Calculations on ordered Ta₀.₅Nb₀.₅ in P4/nmm with r2SCAN+SOC yield a volume per atom of 18.0 Å³/atom. Calculations on In4Ga2Se5S in P3m1 (at 6 GPa) with r2SCAN+D3(BJ) yield a volume per atom of 23.9 Å³/atom. With PBEsol+D3, we obtain for Cs1 N2 Sb1 in Fd3̄m a theoretical direct band gap of 0.271 eV. Calculations on intermetallic Sc₂RuCu in Fm3̄m with r2SCAN yield a volume per atom of 16.6 Å³/atom. With PBEsol, we obtain for intermetallic Zr₃Pd₅ in P4/mmm a theoretical Eg of 0.00 eV. Calculations on the calcium manganese phosphide CaMn₂P₂ in I4/mmm ((001) plane strained biaxially by +0.5%) with PBEsol yield a cell parameter a of 3.831 Å, a cell parameter along the c axis of 9.831 Å, a crystal density of 4.878 g/cc, a nearest-neighbor distance averaged over all atoms of 2.386 Å, a minimum distance from Ca to its nearest neighbors of 3.011 Å and a first-shell Ca bond distance (max.) of 3.116 Å. Calculations on the zinc aluminum tin nitride ZnAl₂SnN₄ in I4̄2m with PET-MAD-S 1.6 (machine-learned potential) yield a compression modulus of 177 GPa. With PET-OMat-S (machine-learned potential), we obtain for O8 Sb1 Ti3 Zn2 in R3̄m (remark: without LO-TO splitting) a top zone-centre optical mode of 562 cm-1. With HSE06, we obtain for intermetallic W₂Rh₂CoAl₅ in P1̄ (P1̄-ordered) (remark: doubtful: it includes the strain energy of another functional's geometry) a total-energy difference E − E(ordered C2/m) of 2.113 meV atom⁻¹. With HSE06+D3, we obtain for Cl in C2/m a theoretical Eg of 3.85 eV. With PET-OMat-S (machine-learned potential), we obtain for the magnesium silver molybdenum selenide MgAg₂MoSe₄ in I4̄ (remark: not the ground state) a compression modulus of 49 GPa. Calculations on BaSrZr2As4O16 in C2/m (+1.2% shear strain between [010] and [001]) with PBEsol yield a strain energy of 0.190 meV atom⁻¹ and a tangential stress of 0.332 GPa. With PET-OMat-S (machine-learned potential), we obtain for the calcium lead selenide CaPb₄Se₅ in I4/m a formation energy from the elements of -0.85 eV/atom. Calculations on intermetallic Zr₂IrCo₃ in R3̄m with N12 yield a theoretical Eg of 0.00 eV. With PBEsol, we obtain for KNaTl2Cl8 in I-4 (-3% uniaxial strain along [100]) an electron band mass of 0.51 m0. Calculations on Ba1 Mn1 O6 Sb1 Sr1 in F4̄3m with PBEsol yield a formation energy from the elements of -2.23 eV/atom. Calculations on intermetallic YZn₂Ga₂ in P4/nmm with r2SCAN (remark: doubtful: it includes the strain energy of another functional's geometry) yield a formation energy from the elements of -0.51 eV/atom. With PBEsol, we obtain for intermetallic Ni₁₂AlBi₃ in P4/mmm (remark: without LO-TO splitting) a top zone-centre optical mode of 340 cm-1. With HSEsol, we obtain for NbIr in P4/mmm a theoretical Eg of 0.00 eV. When NbIr (phase not stated) is measured, the band gap is 0 eV (a metal, no gap). With HSE06, we obtain for the strontium scandium silver telluride SrScAgTe₃ in Cmcm (remark: doubtful: it includes the strain energy of another functional's geometry) a formation energy from the elements of -1.28 eV/atom. With PET-MAD-S 1.6 (machine-learned potential), we obtain for intermetallic Nb₈Mo₆FeNi in Fmmm (at 12 GPa) a volume per atom of 15.2 Å³/atom. With r2SCAN+D3(BJ), we obtain for C9 Cl5 N1 in P1̄ a direction-averaged hole mass mh (harmonic mean) of 2.447 m0. With r2SCAN+D3(BJ), we obtain for C1 Te2 in Pbcn (at 1.5 GPa) a volume per atom of 30.2 Å³/atom. Calculations on Cs4Ca2Cl4IBr3 in Amm2 (-1% uniaxial strain along [010]) with r2SCAN yield a volume per atom of 38.6 Å³/atom. With MACE-MPA-0 (machine-learned potential), we obtain for RuCo3NiAg3 in P1 (P1 order with 40% unlike pairs) a formation energy from the elements of 0.34 eV/atom. With r2SCAN, we obtain for the tantalum cobalt silicide TaCo₃Si₅ in I4̄m2 an elastic stiffness constant C33 of 296.7 GPa, an elastic stiffness constant C44 of 96.15 GPa, a VRH Poisson's ratio of 0.296, a speed of sound (longitudinal, polycrystalline) of 6.835 km/s, a speed of sound (shear waves, polycrystal) of 3.676 km/s and an elastic-constant Debye temperature TD of 514.8 K. With r2SCAN, we obtain for intermetallic Mn₂Ga₅ in P4/mbm ((001)-plane biaxial strain: -4.5%, cell clamped out of plane) a D(E) averaged from about 0.4 eV below to about 0.4 eV above EF of 0.312 states/eV per atom, a degree of spin polarisation around EF of 11.75 %, a largest on-site spin moment of 2.698 μ_B, a strain energy of 54.17 meV atom⁻¹ and a mean in-plane stress (negative in compression) of -14.93 GPa. When unstrained Mn2Ga5 (P4/mbm) is measured, the ordered moment is 1.777 μB (for Mn, neutron diffraction). Calculations on intermetallic Ni₃Fe in I4/mmm with PBEsol yield a compression modulus of 224 GPa. Calculations on the barium manganese oxide Ba₂MnO₄ in I4/mmm with PBEsol+DMFT yield a maximum dynamically screened moment of a d shell in the paramagnetic state of 2.977 μ_B and a highest instantaneous on-site magnetic moment of the d electrons of 3.180 μ_B. Calculations on intermetallic PtCuAl₂ in Cmme with PET-OMat-S (machine-learned potential) (remark: without LO-TO splitting) yield a top zone-centre optical mode of 391 cm-1. With PET-MAD-S 1.6 (machine-learned potential), we obtain for C4 Nb1 Si1 Ta2 in P3m1 a volume per atom of 13.2 Å³/atom. With r2SCAN+D3(BJ), we obtain for C12H10AgN12 in P-1 a formation energy from the elements of 0.08 eV/atom.